First-principles data

PBE+D3(BJ) gives As8Te9 in R-3m (-0.5% isotropic strain within the (0001) plane) an out-of-plane strain ε_⊥ for the (0001) orientation of 0.560 %.
PBE predicts that Na2CuClBr2 in P3m1 has an effective mass of electrons of 0.31 m_0.
PBEsol gives AlZrCN in P4/mmm (-0.75% isotropic strain within the (001) plane) a unit cell dimension a of 3.101 Å, a unit-cell edge length c of 4.552 Å, a mass density of 5.473 g/cm^3, an average nearest-neighbor distance of 2.192 Å, a shortest center-to-vertex distance in the Al coordination polyhedron of 2.192 Å and a maximum first-shell bond length around aluminum of 2.276 Å.
optB88-vdW gives Ca2BiTaO6 in I4/m (at 4 GPa) a mean atomic volume of 14 Å3/atom.
PBE+D3(BJ) predicts that Sb2Se in P4/nmm has a DOS near E_F (about ±0.2 eV) of 0.426 states/eV per atom, a stiffness matrix element C11 of 100.9 GPa, a stiffness matrix element C12 of 25.21 GPa, a stiffness matrix element C13 of 20.98 GPa, a stiffness matrix element C33 of 36.35 GPa and a stiffness matrix element C44 of -4.47 GPa.
HSE06@PBE gives Zn3CSe in R32 a calculated E_g^dir of 1.823 eV.
LDA gives an atomically thin sheet of In2SeS (uniaxial strain of +1% in the sheet plane, transverse to the shortest primitive vector) a valence band maximum below the vacuum level of 6.3 eV.
PET-MAD-S 1.6 (machine-learned potential) predicts that HZO in Cmmm ([100] axis strained uniaxially by +2%) has a mean atomic volume of 13 Å3/atom.
PBE+U gives Li4VF8 in P2 a magnetic moment per atom of 0.1 μB per atom.
GFN1-xTB (tight binding) gives 3C-silicon carbide (under uniaxial strain of +3% in the [110] direction, other dimensions fixed) a hole effective mass (harmonic mean over directions) of 0.731 m_0, a ΔE vs. the undeformed cell of 12.49 meV atom⁻¹ and a uniaxial tensile stress (negative in compression) of 11.59 GPa. In the lab, unstrained SiC (3C, F-43m) shows a hole mass of 0.45 m_e.
rev-vdW-DF2 gives ZrMoS4 in P2/m (at 2 GPa) a calculated band-gap energy of 0.0 eV.
PBEsol gives Ge3Si11 in Imm2 (at 3 GPa) a mean atomic volume of 20 Å3/atom.
PBE predicts that Li2CdZnP2 in R3m ([1-100] axis strained uniaxially by -4.5%) has a mean transverse strain ε_trans of 0.997 %.
LDA predicts that Na3LiS4 in P3m1 (+1% isotropic strain within the (0001) plane) has a ΔE vs. the undeformed cell of 0.772 meV atom⁻¹ and an average of the two in-plane principal stresses (tension taken as positive) of 0.862 GPa.
BLYP gives Mg2TiGeO6 in R3 a hole effective mass (harmonic mean over directions) of 1.661 m_0.
rigid-ion Morse (force field) predicts that Al2O3 in R3m (remark: without LO-TO splitting) has an ω_max(Γ) of 883 1/cm. Experimentally, Al2O3 (corundum, R-3c) has a highest zone-centre phonon of 751 cm⁻¹ (ceramic, Raman backscattering).
PBEsol predicts that Pt2Pd2GeSi in Cm has a formation energy per atom of -0.6 eV/atom.
PBE gives LaY3Al8 in I-42d a total energy with respect to the P-4m2-ordered phase of -1.221 meV atom⁻¹.
rSCAN predicts that TaNbGe2Si2 in Cm (remark: doubtful: it includes the strain energy of another functional's geometry) has a formation energy per atom of -0.3 eV/atom.
LDA predicts that Ni2PCl in P4mm has a mean atomic volume of 15 Å3/atom.
PBEsol gives ScMn2Sb2 in P-3m1 (+2.4% isotropic strain within the (0001) plane) a magnetic moment per atom of 0.0 μB per atom.
CHGNet 0.3.0 (machine-learned potential) gives MgIn3 in Pm-3m a mean atomic volume of 26 Å3/atom.
r2SCAN gives Pt3Ni3Sn2 in P-4m2 (remark: doubtful) a DOS near E_F (about ±0.2 eV) of 0.387 states/eV per atom.
PBE+D3(BJ) predicts that InBAsSb in R3m has a DOS near E_F (about ±0.2 eV) of 0.373 states/eV per atom and a Fermi velocity averaged over the Fermi surface of 8.759 10⁵ m/s.